crystal & symmetry & functional & result & experimental value \\
\hline
HfCo3B2 & P6/mmm, no. 191 & the learned potential PET-OMATPES, at its own relaxed structure and not DFT's & volume after relaxation with a machine learning potential 10.00 A^3/atom; formation energy from a machine learning potential at its own optimized geometries -0.522 eV/atom; MLIP energy above competing phases (MLIP-relaxed structures) 20 meV/atom & volume = 10.27 Å³/atom (diffraction) \\
dicesium selenide & I4/mmm, no. 139 & rev-vdW-DF2 & calculated band-gap energy 0.50 eV & - \\
Rb3V2F9 & R3m & r2SCAN+U & site magnetic moment (max.) 1.49 μB; volume magnetization μ_0M 0.00 T; magnetic energy difference ΔE = E_other − E_FM (lowest-energy other order) -3 meV per magnetic atom & - \\
K4HgO2F2 & I4/mmm, no. 139 & r2SCANh & net magnetic moment μ 0.00 Bohr magnetons per atom & - \\